Calculated properties

compound & space group & functional & remark & result & measured \\
\hline
Na$_2$O$_3$S & P$\bar{3}$ & rev-vdW-DF2 & - & atomic volume 13.2 Å³ per atom & volume = 13.10 Å³/atom (diffraction) \\
monoclinic KLuO$_8$W$_2$ & - & PBE+U & the highest polar mode's & transverse optical phonon frequency at the Γ point 887 cm-1 & - \\
InMnNi$_2$ & Fm$\bar{3}$m & AM05 & - & formation energy from the elements -0.07 eV atom⁻¹ & formation enthalpy = -97.99 kJ/mol (298 K, direct reaction calorimetry) \\
La$_3$Si$_2$ & P4/mbm & vdW-DF2 & - & lattice parameter a 8.105 angstrom; c 4.593 angstrom & a = 7.87, c = 4.5 Å \\